{"formula": "TaS2", "sg": "R-3m, rhombohedral", "case": "-1% uniaxial strain along [11-20]", "xc": "HSE03", "density of states within about 0.2 eV of the Fermi level [states/eV per atom]": 0.428, "mean Fermi velocity [10⁵ m/s]": 6.043}
{"formula": "NaHSe", "sg": "P4mm, tetragonal", "xc": "r2SCAN+D3(BJ)", "volume [Å³ per atom]": 24.4}
{"formula": "Ba2N6BrF", "sg": "Pm, monoclinic", "xc": "r2SCAN meta-GGA", "mean electron mass [electron masses]": 0.94}
{"formula": "SrRu2Ge2", "sg": "I4/mmm, tetragonal", "xc": "MACE-MPA-0 (machine-learned potential)", "volume [Å³ per atom]": 20.1}
{"formula": "NaCa2Ga4", "sg": "Immm", "case": "-2.25% biaxial strain in the (100) plane, other dimensions held", "xc": "DFT (PBEsol)", "remark": "doubtful", "energy relative to the unstrained cell [meV/atom]": 10.10}
{"formula": "Pd3SeS5", "sg": "R3, rhombohedral", "case": "+1% biaxial strain in the (0001) plane", "xc": "HSE06+D3(BJ)", "computed band gap [eV]": 0.00}
{"formula": "C22H14N2", "sg": "P21/c, monoclinic", "case": "at 1 GPa", "xc": "HSE06+D3", "computed band gap [eV]": 2.83}
{"formula": "GaAl2As3", "sg": "P3m1, trigonal", "case": "+1.2% biaxial strain in the (0001) plane", "xc": "r2SCAN+D3(BJ)", "mean electron mass [electron masses]": 0.11}
{"formula": "L12 CoNi3", "sg": "Pm-3m, cubic", "xc": "HSE06 hybrid DFT", "largest spin moment on one atom [μB]": 2.144, "expt.": "CoNi3 (alloy, Fm-3m): ordered moment = 1.9 μB (for Co, neutron diffuse scattering)"}
{"formula": "BaIrGa2", "sg": "Cmcm, orthorhombic", "xc": "DFT (PBEsol)", "volume [Å³ per atom]": 22.7}
{"formula": "Sc4AsTeSeS", "sg": "P2/m, monoclinic", "xc": "r2SCAN meta-GGA", "energy of formation [eV per atom]": -1.75}
{"formula": "Ge3Si", "sg": "P21/m", "case": "-1% biaxial strain in the (001) plane", "xc": "Tersoff (force field)", "volume [Å³ per atom]": 21.6}
{"formula": "Nb8Au", "sg": "I4/mmm", "case": "-2% biaxial strain in the (001) plane", "xc": "PET-OMAD-S (machine-learned potential)", "volume [Å³ per atom]": 17.2}
{"formula": "In2Ga2AsSb3", "sg": "R-3m, rhombohedral", "case": "-2.25% uniaxial strain along [0001], other dimensions held", "xc": "r2SCAN-L", "energy relative to the unstrained cell [meV/atom]": 4.260, "uniaxial stress, positive in tension [GPa]": -1.816}
{"formula": "AgNbO3", "sg": "R-3, rhombohedral", "xc": "r2SCAN meta-GGA", "hole mass (harmonic mean over directions) [m_e]": 2.282}
{"formula": "AgAlGeO4", "sg": "I-4, tetragonal", "xc": "HLE17", "computed band gap [eV]": 1.70}